compound, space group, case, functional, remark, result, measured
TaNbC2, P-6m2, "Sb substituting for Nb, 1 in 9", r²SCAN+SOC, -, electronic DOS in a window of about ±0.4 eV centered on the Fermi energy 0.531 states/eV per atom, -
Mn2CoNi, P4/mmm, "(110) surface, 6.1 Å film", DFT-PBEsol, -, E_vac − E_F 4.74 eV, -
Cu5Ag3, I4/mmm, -, DFT-PBEsol, -, bulk modulus B 144 GPa, -
Na3AuS2, R-3c, "Li_{i}[0] defect, pure-element reservoirs, 24-atom supercell", DFT-PBE, doubtful: it includes the strain energy of another functional's geometry, formation energy 0.88 eV, -
AlBN2, P3m1, "(11-20) facet, d_slab = 4.3 Å", PET-MAD-S 1.6+D3(BJ) (machine-learned potential), -, surface energy σ 1.74 J/m2, -
TiSiO4, Imm2, "(110) surface, 9.7 Å film", LAK, -, valence band maximum below the vacuum level 6.42 eV, -
SnSTe, P3m1, "sheet, 1 layer", r²SCAN+D3(BJ), -, electronic DOS in a window of about ±0.2 eV centered on the Fermi energy 0.297 states/eV per atom, -
ordered Ga0.5Al0.5N, R-3m, "Ga_{Al}[0] defect, cell size N_atoms = 32", DFT-r2SCAN, -, calculated widest gap in the density of states around E_F 2.312 eV; calculated highest occupied to lowest unoccupied eigenvalue gap 2.312 eV, -
BN, P-6m2, "isolated sheet, number of layers: 1", DFT (LDA), doubtful, average electron effective mass 0.88 m₀, -
rock-salt HfC, -, "(110) facet, d_slab = 11.3 Å", revPBE, doubtful: it includes the strain energy of another functional's geometry, surface energy σ 3.44 J/m2, "HfC (phase not stated): mean surface energy 1.825 J/m² (1773 K, multiphase equilibrium)"
Ti3WAl8, Amm2, "V_{Al}[0] defect (next to 8 Al, 2 Ti and 2 W), pure-element reservoirs, 36-atom supercell", DFT-PBEsol, -, formation energy 1.51 eV, -
ζ′-Au5Sn, -, "Au_{Sn}[0] defect, cell size N_atoms = 24", DFT-PBE, -, mean radial displacement of the defect's first coordination shell (positive outward) -0.027 Å; maximum host-atom displacement 0.044 Å, -
CsBe2BO3F2, R32, "neutral B vacancy, 36-atom cell", rSCAN, -, net magnetic moment of the simulation cell (spin only) 3 μB; largest local magnetic moment (spin contribution) 0.755 μB, -
Ge3N4, I-43d, -, r²SCAN0, -, calculated widest gap in the density of states around E_F 4.531 eV; calculated highest occupied to lowest unoccupied eigenvalue gap 4.531 eV, -
LaZnPO, P4/nmm, "V_{P}[0] defect, 32-atom supercell, -2.4% in-plane biaxial strain, (001)-oriented in the ordered crystal's frame, pure-element reservoirs", WC, doubtful: it includes the strain energy of another functional's geometry, formation energy 2.84 eV, -
3C-GaP, -, "(110) facet, d_slab = 9.6 Å", DFT-PBE, -, electron affinity 4.29 eV, "electron affinity 3.74 eV ((110) face, photoemission ionisation energy less the band gap)"
ordered WGe0.5Si1.5, Amm2, "(010) facet, d_slab = 4.6 Å", DFT-PBEsol, -, surface energy σ 2.29 J/m2, -
Mn3Cu3Sn2, Amm2, -, DFT-PBE, -, net spin moment 1.04 Bohr magnetons per atom, -
FePtNi6, Fm-3m, "V_{Pt}[0] defect, pure-element reservoirs, 32-atom supercell", DFT-PBEsol, -, formation energy 2.38 eV, -
ScAu2, I4/mmm, "(001) facet, d_slab = 8.8 Å", DFT-r2SCAN, -, E_vac − E_F 4.79 eV, -
PrScAgZn, P4mm, "(110) facet, d_slab = 4.7 Å", DFT-PBEsol, -, spin polarisation in the vicinity of the Fermi level 71.59 %; largest local magnetic moment (spin contribution) 2.102 μB, -
K2AgInBr6, Fm-3m, -, DFT-PBEsol, -, E_form -1.20 eV atom⁻¹, -
Na3LiF4, Pm-3m, -, DFT-PBE, -, atomic volume 12.2 Å³/atom, -
ordered HfSe0.25S0.75Te, -, isolated sheet, DFT-PBE, doubtful: the cell and its end members may not have kept one structure, enthalpy of mixing from the two-dimensional end members HfSeTe and HfSTe of the same structure type -0.908 meV atom⁻¹, -